compound & symmetry & system & method & average volume per atom [Å^3/atom] & experiment \\
\hline
MoSTe & #8 & +1.5% strain applied along the [001] axis & LDA & 21 & - \\
Cl3Cs2HfI3 & #160 & - & PBEsol & 38 & - \\
chalcopyrite copper indium selenide & #122 & under 2 GPa & PBEsol & 23 & CuInSe2 (I-42d) at ambient pressure: volume 24.24 Å³/atom (diffraction) \\
Rb3TaO8 & I-42m & +2.4% uniaxial strain along [100] & r2SCAN & 17 & unstrained Rb3TaO8 (I-42m): volume 16.76 Å³/atom (diffraction) \\
GeHf4O16SiSn2 & #115 & - & PBEsol & 12 & - \\
As2BaPt2Sr & #164 & - & PET-OMAD-S (machine-learned potential) & 24 & - \\
Mn3Si (trimanganese silicide) & #225 & - & PET-OMat-S (machine-learned potential) & 11 & volume 11.67 Å³/atom (diffraction) \\
chalcopyrite zinc germanium diphosphide & #122 & +0.5% strain applied along the [001] axis & PBEsol & 20 & unstrained ZnGeP2 (I-42d): volume 20.05 Å³/atom (diffraction) \\
Li2TaNbO6 & C2 & - & PET-MAD-S 1.6 (machine-learned potential) & 12 & - \\
HfSi (hafnium monosilicide) & #63 & - & WC & 20 & HfSi (Pnma): volume 16.97 Å³/atom (diffraction) \\
AlAsIn2Sb2 & #156 & +3% isotropic strain within the (0001) plane & PBEsol & 32 & - \\
C3MoTa2 & #164 & - & r2SCAN & 11 & - \\
Ni2Ge & P63/mmc & at 3 GPa & SevenNet-0 (machine-learned potential) & 12 & - \\
SnCO4 & I-4 & - & MACE-MPA-0+D3(BJ) (machine-learned potential) & 13 & - \\
chalcopyrite-type LiN2P & - & -0.5% isotropic strain within the (001) plane & PET-MAD-S 1.6 (machine-learned potential) & 9 & unstrained LiN2P (I-42d): volume 9.31 Å³/atom (diffraction) \\
Al2As2GaSb & #156 & - & r2SCAN & 25 & - \\
Ta2O5 (ditantalum pentoxide) & #59 & - & LDA & 13 & Ta2O5 (Pmmm): volume 12.73 Å³/atom (diffraction) \\
GaSb (gallium(III) antimonide) & #166 & under 2 GPa & PET-MAD-S 1.6 (machine-learned potential) & 28 & - \\
LaSi2 & P6/mmm & - & PET-OMat-S (machine-learned potential) & 22 & - \\
InGa4N5 & I-4 & - & PBEsol & 12 & - \\
Ca2N2Zn & #139 & +1.6% isotropic strain within the (001) plane & PBEsol & 16 & unstrained Ca2N2Zn (I4/mmm): volume 16.26 Å³/atom (diffraction) \\
InO4ScZn & #160 & +0.5% isotropic strain within the (0001) plane & rev-vdW-DF2 & 13 & - \\
CdZnS2 & Cm & - & PET-OMat-S (machine-learned potential) & 23 & - \\
SiGe & Pm & - & Tersoff (force field) & 21 & - \\